Task: estimate the revPBE+D3(BJ) result for InS [#12] (under biaxial strain of -0.5% in the (001) plane).
Answer: energy relative to the unstrained cell 0.352 meV/atom and mean in-plane stress, positive in tension -0.488 GPa

Task: estimate the PBEsol+U result for an isolated sheet of NiO8Cl2 (in-plane ε_xx = ε_yy = +1%).
Answer: electron affinity 4.74 eV

Q: What does PET-OMAD-S (machine-learned potential) give for ZrAg5Sn2 [Pmm2] (remark: doubtful: it relaxed to a cell whose proportions differ from the given one's by over 8%)?
A: The volume is 18.7 Å³/atom.

Q: What does GFN1-xTB (tight binding) give for ordered Sn0.5Si2.5C [#8] (under biaxial strain of -1.5% in the (001) plane)?
A: The volume is 16.9 Å³/atom.

Q: What does GGA-PBE give for Cs2Fe5Sb4 [#63]?
A: The net moment is 1.09 μB/atom.

Q: What does PBE+D3(BJ) give for PbCdI4 [#156] (under biaxial strain of +3.6% in the (0001) plane) (remark: without LO-TO splitting)?
A: The top optical phonon is 126 cm-1.

Q: What does GGA-PBE give for Ag2CuSn [#187] (using the Pd2CuSn cell parameters)?
A: The density of states within about 0.2 eV of the Fermi level is 0.424 states/eV per atom.

Q: What does GGA-PBEsol give for ordered W0.5Mo0.5N [#187] (under biaxial strain of -2.4% in the (0001) plane)?
A: The strain normal to the (0001) plane is 1.795 %.

Q: What does GGA-PBEsol give for ordered In0.5Al0.5N [#156] (under biaxial strain of +0.5% in the (0001) plane)?
A: The computed smallest direct gap is 0.948 eV.
In the lab, In0.5Al0.5N (alloy, wurtzite, P63mc) shows an optical gap of 2.56 eV (film, sputtered on sapphire, degenerate n-type 10^20-10^21 cm-3, Burstein-Moss shifted).

Q: What does r²SCAN give for SiO2 [#181] (under biaxial strain of -1.6% in the (0001) plane) (remark: doubtful)?
A: The hole mass (harmonic mean over directions) is 2.228 m_e.

Q: What does LAK give for SrCaHf2O6 [P4/mmm] (at 3 GPa)?
A: The computed band gap is 4.54 eV.

Task: estimate the vdW-DF2 result for epsilon-TiH2 [I4/mmm] (-0.8% biaxial strain in the (001) plane).
Answer: computed band gap 0.00 eV
In the lab, unstrained TiH2 (phase not stated) shows a band gap of 0 eV (a metal, no gap).

Q: What does LDA give for GaAl2PAs2 [P3m1] (+0.75% uniaxial strain along [0001])?
A: The hole mass (harmonic mean over directions) is 0.160 m_e.

Q: What does GGA-PBEsol give for Ru3Ir [#44] (under biaxial strain of -0.8% in the (100) plane)?
A: The volume is 13.3 Å³/atom.

Task: estimate the LAK result for GeSi2N4 [#74] ([010], [001] shear strain component = +2.25%).
Answer: computed band gap 2.90 eV

Task: estimate the GGA-PBEsol result for MnOTe [Imm2] (-2% biaxial strain in the (001) plane).
Answer: density of states within about 0.4 eV of the Fermi level 0.468 states/eV per atom, largest spin moment on one atom 2.806 μB, energy relative to the unstrained cell 4.757 meV/atom and mean in-plane stress, positive in tension -2.023 GPa

Task: estimate the GGA-PBE result for CSi3 [#156] (-0.5% [0001] uniaxial strain).
Answer: lattice constant a 3.416 Å, lattice constant c 5.872 Å, density 2.694 g/cm³, mean distance to the nearest neighbour 2.031 Å, shortest distance from Si to its first shell of neighbours 1.921 Å and longest distance from Si to its first shell of neighbours 2.352 Å

Task: estimate the PW91 result for zinc blende NbN (remark: without LO-TO splitting).
Answer: top optical phonon 417 cm-1

Q: What does PET-OMat-S (machine-learned potential) give for La2CoFeO6 [#225]?
A: The lowest optical phonon at the zone centre (negative if imaginary) is -198.9 cm⁻¹.

Q: What does LDA give for anatase TiO2 [I41/amd] (started as anatase)?
A: The volume is 11.0 Å³/atom.
As measured, it has a volume of 11.17 Å³/atom (diffraction).

Task: estimate the vdW-DF result for Ti2N2O [#36] (-3% [100] uniaxial strain).
Answer: volume 16.9 Å³/atom

Task: estimate the GFN1-xTB (tight binding) result for Ti4CN3 [Cmmm] (-0.8% biaxial strain in the (010) plane).
Answer: volume 9.3 Å³/atom

Q: What does RPBE give for InBAsSb [#25]?
A: The volume is 24.2 Å³/atom.

Q: What does GGA-PBEsol give for ScNbO4 [#31] (-1% [001] uniaxial strain)?
A: The energy relative to the unstrained cell is 0.874 meV/atom and the uniaxial stress, positive in tension is -2.319 GPa.